First-principles data

[GGA-PBEsol] GaAl3N4 (P3m1), -0.8% uniaxial strain along [0001]: calculated electronic band gap = 3.3 eV [measured: Al0.75Ga0.25N (alloy, wurtzite, P63mc): band gap = 5.25 eV (film, 300 K, deep-UV photoluminescence)]
[GGA-PBEsol] B1 AlN: energy difference ΔE with respect to the wurtzite phase = 110.9 meV atom⁻¹
[GFN1-xTB (tight binding)] SnSi5 (P3m1), +0.5% biaxial strain in the (0001) plane (remark: without LO-TO splitting): highest optical phonon frequency at Γ = 465 1/cm
[GGA-PBE] Fe₄Co₃Pt (Cmmm, orthorhombic): magnetization M = 2.1 μB per atom